First-principles data

| compound | space group | system | measured | theory | result |
|---|---|---|---|---|---|
| rhombohedral NaBiTe$_2$ | R3m, no. 160 | - | NaBiTe2 (alloy, Fm-3m): thermal conductivity = 0.64 W/(m K) (300 K) | PBEsol | wavenumber of the lowest-lying optical phonon at the Brillouin zone centre (negative if imaginary) 72.44 cm^-1; ε$_∞$ (isotropic average) 13.73; κ$_l$,avg (300 K) 1.078 W m⁻¹ K⁻¹; lattice contribution to the thermal conductivity normal to the c axis at room temperature 1.240 W m⁻¹ K⁻¹; directionally averaged lattice thermal conductivity at room temperature without isotope scattering 1.083 W m⁻¹ K⁻¹; mean long-wavelength refractive index 3.705 |
| hexagonal CaPt$_3$B$_2$ | P6/mmm, no. 191 | - | - | PBEsol | elastic modulus C$_{33}$ 345.6 GPa; elastic modulus C$_{44}$ 92.81 GPa; orientationally averaged unscreened plasma frequency 5.493 eV; ħω_p,ab 3.790 eV; Drude plasma energy ħω_p along the c axis 7.860 eV; direction-averaged ρλ 13.38 10⁻¹⁶ Ω m² |
| NiSi2 | Fm-3m | +1.2% biaxial strain in the (111) plane | unstrained NiSi2 (Fm-3m): volume = 13.17 Å³/atom (diffraction) | MACE-MPA-0 (machine-learned potential) | atomic volume 14 A^3/atom |
| trigonal Cu$_3$Zn$_2$Sb | P-3m1, no. 164 | - | - | SevenNet-l3i5 (machine-learned potential) | atomic volume 15 A^3/atom |